Q: What does r2SCAN give for Ba₂GdTaO₆ in Fm3̄m?
A: The Ta 5d PDOS per atom integrated over occupied states is 2.4, the occupied Ta 5d band center relative to the valence band maximum is -3.32 eV, the O 2p PDOS per atom integrated over occupied states is 5.1 and the occupied O 2p band center relative to the valence band maximum is -1.82 eV.

Q: What does r2SCAN give for Mg₃CuAl₃Si₂ in P6̄2m?
A: The perceptual lightness L* is 81, the CIELAB red-green coordinate a* is 7, the CIELAB b* is -5 and the chroma in the CIE L*a*b* colour space is 9.

Task: estimate the r2SCAN result for Ba₂Zn₄AlSi₃ in P4̄m2.
Answer: product of resistivity and electron mean free path along the least favourable axis 126 ×10⁻¹⁶ Ω m²

Q: What does r2SCAN give for Rb₃PaO₄ in P2/c?
A: The E_above_hull is 0.0 meV/atom, the atomization energy per atom is 5.12 eV atom⁻¹, the density ρ is 5.59 g/cc and the SOC-corrected formation energy is -2.637 eV atom⁻¹.

Task: estimate the r2SCAN result for MnAu₂Zn₆ in C2/m.
Answer: bare plasma frequency ωpl 5.52 eV, vF,rms 7.61 ×10⁵ m/s, λ × ρ0 13.3 ×10⁻¹⁶ Ω m², ħω_p,min 4.30 eV, largest intraband plasma frequency 6.44 eV and best-axis ρλ 10.3 ×10⁻¹⁶ Ω m²

Q: What does r2SCAN give for hexagonal Laves phase HoMg₂?
A: The G-modulus is 26.2 GPa, the Young's modulus is 66.1 GPa, the Poisson ratio is 0.26, the density ρ is 4.63 g/cc, the inverse volume compressibility is 45.7 GPa and the universal anisotropy index A^U is 0.13.

Q: What does r2SCAN+rVV10 give for BaNiPuSe₃ in Cmcm?
A: The distance between the nearest nickel and selenium atoms is 2.42 Å, the distance between the nearest plutonium and selenium atoms is 2.79 Å and the distance between the nearest barium and selenium atoms is 3.22 Å.

Q: What does r2SCAN with spin–orbit coupling give for TlICl in I4/mmm?
A: The r2SCAN band gap with spin-orbit coupling is 1.58 eV.

Q: What does r2SCAN give for SrCa2Pd7Pt2 in R-3m?
A: The absorptive part of the interband relative permittivity at 3 eV is 9.9 and the absorptive part of the interband relative permittivity at 5 eV is 5.2.

Q: What does r2SCAN+rVV10 give for C₂H₇NS in Cc?
A: The mean atomic volume is 9.3 A^3/atom.
In the lab, C2H7NS (Cc) shows a volume of 9.54 Å³/atom (193 K, diffraction).

Task: estimate the r2SCAN result for half-Heusler TaCoSn in F4̄3m.
Answer: mean atomic volume 17.3 A^3/atom

Q: What does r2SCAN give for InSn₃ in Immm?
A: The R at λ = 450 nm is 87 %, the R at λ = 550 nm is 86 %, the R at λ = 633 nm is 83 % and the R at λ = 650 nm is 83 %.

Q: What does r2SCAN+U give for SrNi3(CO3)4 in R32?
A: The mean atoms-in-molecules (AIM) charge on Sr is 1.68 e, the mean atoms-in-molecules (AIM) charge on Ni is 1.44 e, the mean atoms-in-molecules (AIM) charge on C is 2.38 e and the mean atoms-in-molecules (AIM) charge on O is -1.29 e.

Q: What does r2SCAN give for Ba₁₀LaBi₉O₃₀ in P1̄?
A: The E_above_hull is 0.0 meV/atom, the atomization energy per atom is 4.72 eV atom⁻¹, the density ρ is 7.72 g/cc and the SOC-corrected formation energy is -2.030 eV atom⁻¹.

Q: What does r2SCAN with spin–orbit coupling give for Na₃VCl₆ in C2?
A: The orbital moment μL of V for spins parallel to [1 0 0.03] is -0.037 μ_B and the orbital magnetic moment of vanadium with spins along the b axis is -0.036 μ_B.

Q: What does r2SCAN give for Cs₂NaAu₃(CN)₆ in P6₃/mmc?
A: The mean atomic volume is 21.5 A^3/atom.